Calculated properties

At the r2SCAN+U level, Sc2InPuO8 (Cmmm) shows a volume of 12.7 Å^3/atom. According to r2SCAN+rVV10, Rb3VTe3Se (R3m) has a volume of 39.1 Å^3/atom. According to r²SCAN, Ba2Pt4Sn3Bi (P-4m2) has a volume of 24.9 Å^3/atom. At the r²SCAN level, CsC2N7O6 (P-1) shows a volume of 14.8 Å^3/atom. In experiments on CsC2N7O6 (P-1), the volume is 14.18 Å³/atom (100 K, diffraction). According to r²SCAN, Er2ZnS4 (Pnma) has a volume of 23.3 Å^3/atom. At the r²SCAN level, Y4Ru3Rh (P4/mmm) shows a volume of 19.6 Å^3/atom. According to r2SCAN+rVV10, Ge2AsS2 (C2/m) has a volume of 23.6 Å^3/atom. According to r2SCAN+rVV10, La5Ge2Te2 (Cmce) has a volume of 30.9 Å^3/atom.